compound, symmetry, case, theory, result, experiment
rhombohedral gadolinia, "R-3m, rhombohedral", -, DFT-r2SCAN, formation energy with respect to competing phases 107 meV/atom, -
orthorhombic SrAg2GeS4, "Ama2, orthorhombic", (001)-oriented surface, r2SCAN+rVV10, surface energy per unit area 0.47 J m⁻², -
Zn4PoSe3, I-42m, (102) surface, DFT-r2SCAN, valence band maximum below the vacuum level 5.59 eV, -
orthorhombic Ta2WAu, "Cmme, orthorhombic", -, DFT-r2SCAN, formation energy -0.04 eV per atom, -
rhombohedral Zn2Ni3O8, "R-3m, rhombohedral", -, r2SCAN+U, V/N 9.9 A^3/atom, -
monoclinic Al8Sb2Te9, "P2_1, monoclinic", -, r2SCAN+rVV10, formation energy -0.44 eV per atom, -
triclinic La7SnTa7MoO32, "P1, triclinic", (100)-oriented surface, DFT-r2SCAN, surface energy per unit area 0.90 J m⁻², -
HgCd7Te8, F-43m, -, r2SCAN+rVV10, crystallographic density D_x 6.02 g/cm³; formation energy with respect to competing phases 2 meV/atom; atomization energy per atom 2.35 eV per atom, -
monoclinic Mg47Zn6SnN36, "Cm, monoclinic", -, DFT-r2SCAN, crystallographic density D_x 3.18 g/cm³; formation energy with respect to competing phases 82 meV/atom; atomization energy per atom 3.69 eV per atom, -
lautite (CuAsS), Pnma, -, DFT-HSE06, formation energy -0.26 eV per atom, "formation enthalpy -64.11 kJ/mol (298 K, EMF with Cu+ solid electrolyte)"
rhombohedral RbPb2BiSe4, "R3m, rhombohedral", neutral point defect V_Pb, r2SCAN+rVV10, vacancy-induced change in total magnetic moment 0.00 Bohr magnetons, -
orthorhombic Ni2Se3, "Pbcn, orthorhombic", -, r2SCAN+rVV10, computed E_gap 0.00 eV, -
antiperovskite Sr3BiN, -, -, r2SCAN+rVV10, net magnetization 0.00 μB/atom, -
monoclinic tritin tetroxide, "P2_1/c, monoclinic", -, DFT-r2SCAN, modulus of elasticity in shear 28 GPa; E-modulus 65 GPa, -
C15 NbCr2, Fd-3m, -, DFT-r2SCAN, crystallographic density D_x 7.92 g/cm³; formation energy with respect to competing phases 151 meV/atom; atomization energy per atom 4.32 eV per atom; Fermi-level density of states 0.99 per eV per atom, "density 7.7 g/cm³ (C15, 298 K)"
Cu5Sc3In2O10, C2/m, -, "the study of doping limits (r2SCAN, against HSE06's band edges)", p-type dopability limit above the valence band edge -0.35 eV; n-type dopability limit below the conduction-band minimum (CBM) 1.52 eV, -
triclinic Cu2Ga3Al3TeS9, "P1, triclinic", -, DFT-HSE06, computed min. direct gap 2.89 eV; computed band gap in the presence of spin-orbit coupling 2.86 eV, -
Ta2V4O9, P-3c1, -, DFT-r2SCAN, V/N 11.0 A^3/atom, -
monoclinic Cu2ZnSiSe2S2, "C2, monoclinic", -, "an optimally tuned hybrid (PBE-based, with a spin-orbit correction)", computed difference between the minimum direct gap and the fundamental gap with the optimally tuned hybrid functional 0.00 eV, -
orthorhombic Ba3VSe5, "Pnma, orthorhombic", "(011)-oriented surface, slab: large", the study of adsorption in HSE06 (starting from r2SCAN+rVV10's structures), energy of hydrogen adsorption with the Heyd–Scuseria–Ernzerhof (HSE06) functional -0.39 eV, -
SrLa3Al4O12, Im-3m, -, DFT-r2SCAN, net magnetization 0.00 μB/atom, -
orthorhombic Zr2N2Te, "Immm, orthorhombic", -, DFT-r2SCAN, V/N 19.7 A^3/atom, -
tetragonal Sr4AcAsSe4, "I4/mmm, tetragonal", -, r2SCAN+rVV10, computed E_gap 0.71 eV, -
CaO2, Pa-3, (210) surface, DFT-r2SCAN, surface energy per unit area 0.88 J m⁻², -